DFT results

| crystal | symmetry | theory | remark | result | measured |
|---|---|---|---|---|---|
| Sn₄AuRb₃ | Pmmn, no. 59 | HSEsol | - | theoretical least direct gap 0.99 eV; theoretical band gap with spin-orbit coupling 0.87 eV; density 5.04 g/cm³; energy above competing phases -37 meV/atom | - |
| BeY₂CaO₅ | Pnma, no. 62 | HSE06 | - | theoretical least direct gap 4.78 eV | - |
| stannite SnBeCu₂S₄ | - | HSE06 | - | theoretical least direct gap 1.17 eV | - |
| LiErS2 | R-3m | r²SCAN+rVV10 | 4f levels left out | theoretical least direct gap 3.42 eV | - |
| CaSiP₂ | I-42d, no. 122 | HSE06 | - | theoretical least direct gap 2.26 eV | - |
| MnAgAs₂O₇ | P1, no. 1 | HSE06 | - | theoretical least direct gap 2.21 eV; density 5.07 g/cm³; energy above competing phases 27 meV/atom | - |
| Ge₃P₄ | P-43m, no. 215 | HSE06 | - | theoretical least direct gap 0.81 eV | - |
| Sc₂O₂S | P6₃/mmc, no. 194 | HSE06 | - | theoretical least direct gap 3.77 eV | - |
| Ta₃AlO₉ | C2/c, no. 15 | HSE06 | - | theoretical least direct gap 5.06 eV; theoretical band gap with spin-orbit coupling 4.96 eV | - |
| V₇Ba₈O₂₂ | C2/m, no. 12 | r²SCAN+U | - | theoretical least direct gap 0.57 eV | - |
| MgBaO₂ | P3₁21, no. 152 | HSE06 | - | theoretical least direct gap 4.82 eV | - |
| Sn₂MnO₆ | P4₂/mnm, no. 136 | HSE06 | - | theoretical least direct gap 2.98 eV | - |
| Na3InF6 | P21/c | HSE06 | - | theoretical least direct gap 7.64 eV | - |
| ordered In₀.₇₅Al₀.₂₅P | I-42m, no. 121 | HSE06 | - | theoretical least direct gap 2.00 eV; density 4.24 g/cm³; energy above competing phases 5 meV/atom | In0.75Al0.25P (alloy, P63mc): band gap = 2.05 eV (nanostructure, 300 K, cathodoluminescence) |
| Be₂GeSiN₄ | Pc, no. 7 | HSE06 | - | theoretical least direct gap 6.11 eV; theoretical band gap with spin-orbit coupling 6.07 eV | - |
| GaInAsP | R3m, no. 160 | HSE06 | - | theoretical least direct gap 0.71 eV; theoretical band gap with spin-orbit coupling 0.59 eV | - |
| ScY₃O₆ | R-3, no. 148 | HSE06 | - | theoretical least direct gap 6.22 eV; theoretical band gap with spin-orbit coupling 6.20 eV | - |
| yttrium aluminum garnet (Al₅Y₃O₁₂) | - | HSE06 | - | theoretical least direct gap 6.29 eV; density 4.57 g/cm³; energy above competing phases -26 meV/atom | band gap = 6.5 eV (garnet, 298 K), density = 4.56 g/cm³ (garnet, cubic) |
| Rb2S2 | P-62m | HSE06 | - | theoretical least direct gap 2.78 eV | - |
| NbCoO₄ | C2/m, no. 12 | BEEF-vdW | - | theoretical least direct gap 0.51 eV | - |
| BiSb₃S₆ | P2₁/m, no. 11 | HSE06 | - | theoretical least direct gap 1.51 eV | - |
| Na2Ti3O7-type Ti₃Li₂O₇ | - | HSE06 | - | theoretical least direct gap 4.85 eV | - |
| Al4SiC4 | P63mc | HSE06 | - | theoretical least direct gap 2.66 eV | smallest direct gap = 3.2 eV (hexagonal wurtzite-type Al4SiC4, phase modulated spectroscopic ellipsometry) |
| Nd3Au3Bi4 | I-43d | HSE06 | 4f levels left out | theoretical least direct gap 0.78 eV | - |